Q: What does SevenNet-l3i5 (machine-learned potential) give for cubic neptunium(II) oxide (Fm-3m)?
A: The volume is 14.3 Å³ per atom.

Task: estimate the PET-OMat-S (machine-learned potential) result for LaPdBi2 (P4/nmm).
Answer: volume 27.7 Å³ per atom

Q: What does DFT-HSE06 give for cubic K2SBr6 (Fm-3m)?
A: The volume is 31.5 Å³ per atom.

Q: What does rev-vdW-DF2 give for MnTe4 (P4/mcc) (remark: not the ground state)?
A: The volume is 28.1 Å³ per atom.

Q: What does DFT-HSE06 give for monoclinic barium strontium zinc oxide Ba2SrZn3O6 (C2)?
A: The volume is 16.3 Å³ per atom.

Task: estimate the DFT-PBEsol result for ScHf2Zn9 (C2/m).
Answer: volume 15.5 Å³ per atom

Q: What does DFT-r2SCAN give for Sr3CaZr4O12 (P-42m)?
A: The volume is 13.8 Å³ per atom.

Q: What does DFT-r2SCAN give for tetragonal ordered In0.8Ga0.2As0.8Sb0.2 (I-4m2)?
A: The volume is 28.6 Å³ per atom.

Task: estimate the DFT-r2SCAN result for trigonal intermetallic NiAgCu2Al6 (P3m1).
Answer: volume 15.0 Å³ per atom

Q: What does GFN1-xTB (tight binding) give for tetragonal Ga5NP4 (I-4)?
A: The volume is 20.4 Å³ per atom.

Task: estimate the MACE-MPA-0 (machine-learned potential) result for orthorhombic intermetallic Mn2Fe2Co3 (Imm2).
Answer: volume 11.0 Å³ per atom

Q: What does r2SCAN+SOC give for LaIrZn (Imma) (remark: doubtful: it relaxed to a cell whose proportions differ from the given one's by over 8%)?
A: The volume is 19.3 Å³ per atom.

Task: estimate the DFT-r2SCAN result for tetragonal intermetallic CoPtNi2Al4 (P4mm).
Answer: volume 12.3 Å³ per atom

Q: What does DFT-r2SCAN give for tetragonal Na5AsO4Te (P4/nmm)?
A: The volume is 20.0 Å³ per atom.

Task: estimate the DFT-PBEsol result for tetragonal intermetallic MnCoAl (P4/nmm).
Answer: volume 11.2 Å³ per atom

Task: estimate the DFT-PBEsol result for monoclinic ordered Ba0.5Ca0.5Rh2In (P2/m).
Answer: volume 23.7 Å³ per atom

Task: estimate the DFT-PBEsol result for Bi6Sb3AsSe4 (P1).
Answer: volume 30.3 Å³ per atom

Q: What does PET-OMat-S (machine-learned potential) give for orthorhombic intermetallic IrNi6CuAg4 (Imm2)?
A: The volume is 13.4 Å³ per atom.

Task: estimate the PET-MAD-S 1.6+D3(BJ) (machine-learned potential) result for rhombohedral KClF6 (R-3).
Answer: volume 13.5 Å³ per atom

Task: estimate the DFT-r2SCAN result for monoclinic sodium gold cobalt oxide NaAuCo2O4 (C2/m).
Answer: volume 10.9 Å³ per atom

Q: What does WC give for tetragonal ordered Rb0.5K0.5N3 (I422)?
A: The volume is 17.5 Å³ per atom.

Task: estimate the DFT-HSE06 result for monoclinic ordered Cs0.5Rb0.25K0.25CdP (C2/m).
Answer: volume 31.2 Å³ per atom

Q: What does DFT-PBEsol give for tetragonal intermetallic Sc4RuAg3 (P4/mmm)?
A: The volume is 18.4 Å³ per atom.

Q: What does DFT-r2SCAN give for tetragonal intermetallic Ti5MnRh4 (P4/mmm)?
A: The volume is 14.4 Å³ per atom.

Task: estimate the DFT-r2SCAN result for trigonal ordered Sn0.25Si0.75O2 (P3m1).
Answer: volume 19.4 Å³ per atom

Q: What does DFT-PBEsol give for orthorhombic FePd2SeS (Ima2)?
A: The volume is 14.5 Å³ per atom.

Q: What does PET-OMat-S (machine-learned potential) give for tetragonal lanthanum rhodium gallium silicide LaRhGa4Si2 (P4/mmm)?
A: The volume is 18.8 Å³ per atom.

Q: What does DFT-PBEsol give for orthorhombic lanthanum nickel germanide LaNiGe2 (Pnma)?
A: The volume is 19.0 Å³ per atom.

Q: What does SevenNet-l3i5 (machine-learned potential) give for La3YAg4O4 (I4mm)?
A: The volume is 21.9 Å³ per atom.

Task: estimate the DFT-PBEsol result for antifluorite rubidium(I) oxide.
Answer: volume 24.9 Å³ per atom
As measured, it has a volume of 25.52 Å³/atom (diffraction).

Task: estimate the PET-MAD-S 1.6 (machine-learned potential) result for RhCu4Zn5 (P4/mmm).
Answer: volume 12.6 Å³ per atom

Task: estimate the MACE-MPA-0 (machine-learned potential) result for Pb2ZnSnSe2Te2 (P-1).
Answer: volume 29.5 Å³ per atom